First-principles data

Crystal; Symmetry; System; Functional; Remark; Result; experimental value
Cu₂In; P3̄m1; -; DFT (LDA); doubtful; average band velocity magnitude at EF 9.997 10⁵ m/s; -
HfMoN₂; P3̄m1; -; DFT-PBE; -; average band velocity magnitude at EF 3.793 10⁵ m/s; -
MnTe; P6₃/mmc; at p = 6 GPa; DFT-PBE; -; "average band velocity magnitude at EF 2.703 10⁵ m/s; largest atomic spin magnetic moment 3.131 Bohr magnetons"; MnTe (P63/mmc): ordered moment = 4.62 μB (for Mn, at 2 K, by neutron diffraction, on a single crystal)
BInSb₂; P3m1; under biaxial strain of -1.6% in the (112̄0) plane; DFT-PBEsol; -; "average band velocity magnitude at EF 4.527 10⁵ m/s; energy difference ΔE with respect to the unstrained lattice 3.523 meV per atom; avg. in-plane stress (+ = tension) -1.397 GPa"; -
theta-CuGa2; P4/mmm; +3% biaxial strain in the (001) plane; DFT-PBEsol; doubtful; "average band velocity magnitude at EF 10.58 10⁵ m/s; energy difference ΔE with respect to the unstrained lattice 11.35 meV per atom"; -
hexagonal close-packed W; -; -; DFT-PBE; doubtful; average band velocity magnitude at EF 5.312 10⁵ m/s; -
Ga3Al; P4/mmm; -; DFT-PBE; doubtful; average band velocity magnitude at EF 11.46 10⁵ m/s; -
B2 MnNi; Pm3̄m; -; DFT-PBE; doubtful; average band velocity magnitude at EF 3.213 10⁵ m/s; -
BrCu₂N; C2; -; TPSS; -; average band velocity magnitude at EF 2.159 10⁵ m/s; -
δ-TaN; Fm-3m; -; DFT-PBEsol; -; average band velocity magnitude at EF 10.14 10⁵ m/s; -
NTi; P6₃/mmc; -; DFT-PBEsol; doubtful; average band velocity magnitude at EF 3.623 10⁵ m/s; -
P₂TaV; Pmm2; -; DFT-PBE; doubtful; average band velocity magnitude at EF 2.669 10⁵ m/s; -
Br₂LaZr; R3m; +1% (0001) biaxial strain, out-of-plane dimension fixed; DFT (LDA); -; "average band velocity magnitude at EF 1.048 10⁵ m/s; energy difference ΔE with respect to the unstrained lattice 1.694 meV per atom; avg. in-plane stress (+ = tension) 0.862 GPa"; -
InSb; Pmmn; uniaxial [010] strain of -3%; DFT-PBEsol; doubtful; average band velocity magnitude at EF 10.74 10⁵ m/s; -
SnGe; P2/c; -; DFT-PBE; doubtful; average band velocity magnitude at EF 9.879 10⁵ m/s; -
AsNbPTa; Imm2; under biaxial strain of +2.4% in the (001) plane; rSCAN; doubtful; average band velocity magnitude at EF 3.330 10⁵ m/s; -